Crystal	Space group	Case	measured	Theory	Remark	Result
Ge₂PBr	-	2D sheet, -1.2% biaxial strain in its plane	-	GGA-PBE	-	strain energy 1.518 meV atom⁻¹; mean in-plane stress (σ_xx + σ_yy)/2 (negative in compression) -0.953 N/m
InAl5P6	P31m	-	-	MACE-MPA-0+D3(BJ) (machine-learned potential)	-	average volume per atom 21.1 Å³ per atom
AuCdGe8	Cmmm	-	-	PW91	doubtful	D(E) averaged from about 0.2 eV below to about 0.2 eV above E_F 0.389 states/eV per atom
Hf₂AlTiC₄	Pmmm	-	-	LDA	-	maximum distance from Hf to its first-shell neighbors 2.244 Å
ordered W₀.₅Mo₀.₅SSe	P3m1	+1% biaxial strain in the (0001) plane	W0.5Mo0.5SSe (alloy, P63/mmc): optical gap = 1.74 eV (nanostructure, UV-Vis absorbance)	optB88-vdW	doubtful: the k-points may have missed a band edge, or a crossing of bands	theoretical E_g 0.70 eV
Ag₃CuCo₂Sn₂	P-4m2	-	-	PET-OMat-S (machine-learned potential)	without LO-TO splitting	highest-frequency Γ mode without LO–TO splitting 190 cm⁻¹
ordered Hf₀.₇₅Ti₀.₂₅S₂	-	2D sheet, on the lattice of Hf3TiSe8	-	GGA-PBEsol	-	mean nearest-neighbor separation 2.502 Å; vertical height h between the lowest and highest atoms 2.852 Å; mean bond length between the S site and its 3 nearest neighbours 2.525 Å
Co₂Si	I4/mmm	on the lattice of Pt2Si	-	GGA-PBE	-	D(E) averaged from about 0.2 eV below to about 0.2 eV above E_F 1.820 states/eV per atom; average Fermi velocity 2.181 10⁵ m/s; spin polarization near E_F -71.77 %; largest local magnetic moment (spin contribution) 0.802 μB; polarization-averaged intraband plasma energy 4.686 eV; intraband plasma energy for polarisation parallel to the basal plane 4.646 eV